compound & symmetry & case & experiment & functional & remark & result \\
\hline
tetragonal Sr4Cr2Ru2O11 & I4mm, tetragonal & - & - & DFT (r2SCAN) & - & density 5.82 g/cm³; energy above competing phases 85 meV/atom; cohesive energy 5.40 eV/atom \\
Ca2FeSbO6 & P21/m & - & - & r²SCAN+U & - & energy of formation -2.45 eV per atom \\
tetragonal MnCu & P4/mmm, tetragonal & - & - & DFT (r2SCAN) & - & energy of formation -0.03 eV per atom \\
orthorhombic Cs2HgPb & Cmcm, orthorhombic & - & - & DFT-PBE & - & volume 50.4 Å³ per atom \\
CuOCN & R3m & - & - & r²SCAN+rVV10 & - & net moment 0.00 μB per atom \\
monoclinic RbAg2F7 & C2/c, monoclinic & - & - & DFT (r2SCAN) & - & volume 16.5 Å³ per atom \\
tetragonal KLaTe4 & P4/nbm, tetragonal & - & - & hybrid DFT (HSE06) & - & computed band gap 0.98 eV \\
C14 ScMn2 & P6_3/mmc, hexagonal & - & - & DFT-PBE & - & net moment 0.00 μB per atom \\
rhombohedral NaInS2 & R-3m, rhombohedral & - & - & r²SCAN+rVV10 & - & energy of formation -1.12 eV per atom \\
monoclinic LaAuS2 & P2_1/c, monoclinic & - & - & hybrid DFT (HSE06) & - & computed band gap 2.49 eV \\
monoclinic U3CS & C2, monoclinic & - & - & DFT (r2SCAN) & the magnetic order is undecided & net moment 0.68 μB per atom \\
BaMn4GeSe3 & Amm2 & - & - & DFT (r2SCAN) & - & net moment 2.22 μB per atom \\
Ba2BiTe & P63/mmc & - & - & r²SCAN+rVV10 & - & density 5.76 g/cm³; energy above competing phases 66 meV/atom; cohesive energy 3.92 eV/atom \\
CsCl-type NaCl & - & - & - & r²SCAN0 & - & net moment 0.00 μB per atom \\
tetragonal MnSb2O6 & P4_2/mnm, tetragonal & - & MnSb2O6 (P321): volume = 11.73 Å³/atom (diffraction) & PBE+U & - & volume 12.2 Å³ per atom \\
hexagonal LaBr3 & - & - & volume = 30.98 Å³/atom (diffraction) & DFT (r2SCAN) & - & volume 31.8 Å³ per atom \\
tetragonal TlTaN2 & I-42d, tetragonal & - & - & r²SCAN+rVV10 & - & density 9.23 g/cm³; energy above competing phases 203 meV/atom; cohesive energy 5.75 eV/atom \\
orthorhombic AlP & Cmc2_1, orthorhombic & - & - & HSEsol & - & net moment 0.00 μB per atom \\
tetragonal CaNi4Sn2 & I4/mcm, tetragonal & - & - & DFT (r2SCAN) & - & density 7.48 g/cm³; energy above competing phases -21 meV/atom; cohesive energy 4.20 eV/atom; states at Fermi level 0.57 per eV per atom \\
Ba4Mn2Fe2O9 & C2 & - & - & DFT (r2SCAN) & - & spin polarisation of a current along its best direction 0.0 %; largest altermagnetic splitting 0.00 eV; mean altermagnetic splitting 0.000 eV; lead of the best altermagnetic order over the best other -17.0 meV per magnetic atom \\
AgBiSn2Se4 & Cm & - & - & HSEsol & - & net moment 0.00 μB per atom \\
orthorhombic MnVO4 & Cmmm, orthorhombic & - & - & DFT (r2SCAN) & - & volume 9.5 Å³ per atom \\
cristobalite-like BAsO4 & - & - & volume = 11.26 Å³/atom (diffraction) & DFT-PBE & - & volume 12.0 Å³ per atom \\
tetragonal U4ZrN5 & I4/m, tetragonal & - & - & DFT (r2SCAN) & - & volume 14.1 Å³ per atom \\
half-Heusler LiMgBi & F-43m & - & band gap = 0.4 eV (antifluorite type) & hybrid DFT (HSE06) & - & computed band gap 1.09 eV \\
LiNb3O6 & Immm & - & - & r²SCAN+D4 & - & density 5.42 g/cm³; states at Fermi level 0.142 per eV per atom \\
orthorhombic Sr2FeInO5 & Ima2, orthorhombic & - & - & BEEF-vdW & - & energy of formation -2.15 eV per atom \\
Tb3ScS6 & R3 & permittivity: PBEsol & - & an optimally tuned hybrid (PBE-based, from PBEsol's permittivity) & 4f levels left out & computed excess of the least direct gap over the band gap, by the optimally tuned hybrid 0.30 eV; tuned share of exact exchange at short range 33.0 %; spread of the Wannier function that it's tuned on 2.16 Å² \\
elpasolite K2NaAlF6 & - & - & volume = 13.36 Å³/atom (diffraction) & r²SCAN+rVV10 & - & volume 13.0 Å³ per atom \\
rhombohedral NaLa2TaO6 & R3, rhombohedral & - & - & r²SCANh & - & net moment 0.00 μB per atom \\
cubic Fr2LiIr(CN)6 & Fm-3m, cubic & - & - & hybrid DFT (HSE06) & - & computed band gap 6.46 eV \\
monoclinic RbScTiO4 & P2_1/m, monoclinic & - & - & r²SCAN+rVV10, from the elastic constants & - & longitudinal sound speed of a polycrystal 5.97 km/s; shear sound speed of a polycrystal 3.23 km/s; Debye temperature from the elastic constants 376 K \\